First-principles data

| formula | space group | system | functional | V/N [A^3/atom] | measured |
|---|---|---|---|---|---|
| C22H17N | C2 | at 2 GPa | r2SCAN+D3(BJ) | 8.4 | C22H17N (C2) at ambient pressure: volume = 9.67 Å³/atom (133 K, diffraction) |
| NiAs-type niobium monosulfide | - | - | HSE06 | 15.2 | volume = 15.42 Å³/atom (diffraction) |
| HfV3O6 | R-3 | -2.4% biaxial strain in the (0001) plane | HSE06 | 11.4 | - |
| LaFeCN | P4/nmm | under 10 GPa | PBEsol | 11.4 | - |
| Ta2Al3Ti2 | R-3m | - | PBEsol | 16.1 | - |
| Hg2CuTi-type Ti2FeGa | - | - | r2SCAN | 13.8 | - |
| silver gallium sulfide | P3m1 | +1.5% uniaxial strain parallel to [11-20] | SCAN+rVV10 | 18.7 | unstrained AgGaS2 (I-42d): volume = 21.15 Å³/atom (diffraction) |
| C6Br6 | P2_1/c | - | HSE06+D3 | 23.1 | - |
| VNi2Ga | P2_1/m | - | PBEsol | 11.7 | VNi2Ga (Fm-3m): volume = 12.23 Å³/atom (diffraction) |
| AgSn | Cmcm | - | LDA | 20.9 | - |
| NbRu3 | I4/mmm | - | PBEsol | 14.3 | - |
| V7W5 | Cmmm | - | PBEsol | 14.1 | - |